DFT results

* In4GaN5 (I4/m): MS-B86bl calculated smallest direct gap 1.112 eV; vs experiment: Ga0.2In0.8N (alloy, P63mc): band gap = 0.98 eV (film, 10 K, photoluminescence)
* YAgS2 (Amm2): DFT-PBEsol calculated smallest direct gap 1.561 eV
* Sr2LaNbO6 (C2/m): vdW-DF2 calculated smallest direct gap 3.280 eV
* Sc2LuLa3O9 (P3m1), -2% biaxial strain in the (0001) plane: DFT-HSE06 calculated smallest direct gap 4.553 eV, energy relative to the unstrained cell 9.601 meV/atom, mean in-plane stress, positive in tension -5.525 GPa
* C2H7NS (Cc): HSE06+D3 calculated smallest direct gap 4.931 eV, hole mass (harmonic mean over directions) 1.365 m_e
* LiYO2 (P63/mmc): DFT-r2SCAN calculated smallest direct gap 3.895 eV
* C13H10N4O5 (C2): HSE06+D3(BJ) calculated smallest direct gap 2.967 eV
* chalcopyrite GaCuS2, -2% uniaxial strain along [110]: SCAN0 calculated smallest direct gap 3.125 eV; vs experiment: unstrained GaCuS2 (chalcopyrite, I-42d): band gap = 2.43 eV
* ZrNa2SeO6 (R-3): DFT-r2SCAN calculated smallest direct gap 2.506 eV
* ordered In0.25Al0.75N (Pm), +3% biaxial strain in the (001) plane: HSE06@PBE calculated smallest direct gap 3.152 eV
* SnBr2 (Pnma): revTPSS calculated smallest direct gap 2.523 eV; vs experiment: band gap = 3.4 eV (powder, 300 K, diffuse reflectance)
* gamma-Si3N4 (Fd-3m), -0.8% uniaxial strain along [110]: r²SCAN0 calculated smallest direct gap 5.882 eV; vs experiment: unstrained Si3N4 (c (cubic), Fd-3m): band gap = 4.8 eV